Computed values

## Sc9Hf2Zr (space group No. 71), -1.5% uniaxial deformation along [010]
HSE06 results
atomic volume: 24.3 Å³/atom

## Au3BiTe4 (space group No. 12)
PBEsol results
remark: without LO-TO splitting
highest optical phonon frequency at Γ: 164 1/cm

## Ti4NbCo (space group No. 123), sheared by +4.5% between the [001] and [100] axes
r2SCAN results
remark: without LO-TO splitting
highest optical phonon frequency at Γ: 308 1/cm

## GaAlB2N4 (space group Amm2), -2.25% biaxial strain in the (001) plane
PET-OMat-S (machine-learned potential) results
remark: without LO-TO splitting
highest optical phonon frequency at Γ: 949 1/cm

## YAgSn (space group No. 216)
rev-vdW-DF2 results
atomic volume: 25.0 Å³/atom

## InAl3PAs3 (space group Pmm2), -1% uniaxial strain along [010]
r2SCAN results
energy difference ΔE with respect to the unstrained lattice: 0.828 meV/atom
uniaxial stress (+ tensile, − compressive): -1.133 GPa

## iridium, (111) plane strained biaxially by -1.6%
PBEsol results
DOS within ~0.2 eV of EF: 0.878 states/eV per atom
mean Fermi velocity ⟨vF⟩: 8.081 10⁵ m/s
Drude plasma energy ħω_p averaged over directions: 10.98 eV
ωp (basal plane): 10.96 eV
ωp ∥ c: 11.02 eV
directionally averaged resistivity–mean free path product: 3.626 10⁻¹⁶ Ω m²
observed: Ir (Fm-3m): product of resistivity and mean free path = 3.8 10⁻¹⁶ Ω m² (film, 295 K, by Fuchs' model, Fuchs-Sondheimer fit of resistivity against thickness)

## CaLaZnNbO6 (space group P1)
r2SCAN results
incompressibility: 155 GPa

## chromium(III) fluoride (space group No. 167)
LAK results
remark: doubtful: it includes the strain energy of another functional's geometry
E_form: -3.22 eV/atom
observed: formation enthalpy = -266 kcal/mol (298 K)

## TaVIr2O8 (space group Immm), +0.5% biaxial strain in the (001) plane
N12 results
DOS within ~0.4 eV of EF: 0.498 states/eV per atom
maximum spin magnetic moment on a single atom: 0.000 μ_B
energy difference ΔE with respect to the unstrained lattice: 0.972 meV/atom
average of the two in-plane principal stresses (tension taken as positive): 3.375 GPa

## MnCoPtNi (space group No. 47), (001) plane strained biaxially by -1.5%
PBEsol results
frequency of the lowest Γ-point optical mode (negative values denote imaginary frequencies): 150.1 1/cm

## Gd2BiO2 (space group I4/mmm), -1% biaxial strain in the (001) plane
PBEsol results
calculated Eg: 0.00 eV

## VCrW (space group No. 107)
r2SCAN results
frequency of the lowest Γ-point optical mode (negative values denote imaginary frequencies): 213.8 1/cm

## Hf6ZrTiPd4 (space group No. 107)
SCAN results
remark: doubtful: it includes the strain energy of another functional's geometry
enthalpy of mixing ΔH_mix from the P4mm end members Hf3TiPd2 and Hf3ZrPd2: 6.562 meV/atom

## B5P3Sb2 (space group R3m), +2% biaxial strain in the (0001) plane
HSE06 results
calculated direct band gap: 1.634 eV
energy difference ΔE with respect to the unstrained lattice: 12.01 meV/atom
average of the two in-plane principal stresses (tension taken as positive): 6.592 GPa

## La2Al3Si (space group Pmm2)
r2SCAN results
calculated Eg: 0.00 eV